With PBE, we obtain for MgPb4S3Se2 [No. 8] (strained +3% in shear between [001] and [010]) a theoretical minimum direct band gap of 1.101 eV.

Measurements on unstrained SiO2 (alpha-quartz, P3121) find a = 4.913, c = 5.405 Å (powder XRD). Measurements on unstrained SiO2 (β-quartz (low-temperature form, trigonal), P3121) find a density of 2.65 g/cm³ (293 K). With PBE, we obtain for α-quartz silica [No. 154] (uniaxially strained by +3% along [1-100]) an a of 5.135 Å, a c-axis lattice parameter of 5.486 Å, a D_calc of 2.428 g/cm^3, an avg. NN distance rNN of 1.627 Å, a shortest center-to-vertex distance in the Si coordination polyhedron of 1.626 Å and a maximum first-shell Si–neighbour separation r_max of 1.630 Å.

With PET-MAD-S 1.6 (machine-learned potential), we obtain for SrSnS3 [No. 160] a volume of 24.2 Å³ per atom.

With PBE+U, we obtain for Sn2FeWO6 [No. 12] a largest local magnetic moment (spin contribution) of 3.750 μ_B.